DFT results

At the PET-MAD-S 1.6 (machine-learned potential) level, rhombohedral PdCo$_3$GeSi$_3$ in R3, No. 146 (-1% isotropic strain within the (0001) plane) shows a volume per atom of 11.6 Å³/atom.

At the PBEsol level, a sheet of SnTiSe4 (on the lattice of SnGeSe4) shows a work function Φ of 5.71 eV.

According to LDA, tetragonal Si$_2$CGe in P$\bar{4}$m2, No. 115 (-2% isotropic strain within the (001) plane) (remark: doubtful) has an elastic strain energy of 7.809 meV/atom.

At the MACE-MPA-0 (machine-learned potential) level, Ga2NP in P-4m2 shows a G$_H$ of 35.57 GPa, a Young's modulus (Voigt–Reuss–Hill average) of 92.94 GPa, a C11 of 132.7 GPa, a C12 of 39.08 GPa, a C13 of 64.41 GPa and a C33 of 120.2 GPa.

At the LDA level, orthorhombic Co$_2$PtRh in Cmmm, No. 65 shows a computed bandgap of 0.00 eV.

According to non-SCC DFTB (tight binding), cubic SiO$_2$ in Fd$\bar{3}$m, No. 227 (+2% isotropic strain within the (110) plane) has an elastic strain energy of 10.74 meV/atom and an average in-plane stress (σ$_{xx}$ + σ$_{yy}$)/2 (tensile > 0) of 5.278 GPa.

At the SevenNet-l3i5 (machine-learned potential) level, corundum-type In$_2$O$_3$ in R$\bar{3}$c, No. 167 shows a heat of formation of -1.56 eV per atom. In the lab, it shows a formation enthalpy of -925.92 kJ/mol (α, 298 K).

At the PET-OMat-S (machine-learned potential) level, TbN in Fm-3m shows a K$_0$ of 159 GPa. Experiment gives TbN (Fm-3m) a bulk modulus of 176 GPa (high-pressure X-ray powder diffraction to 43 GPa).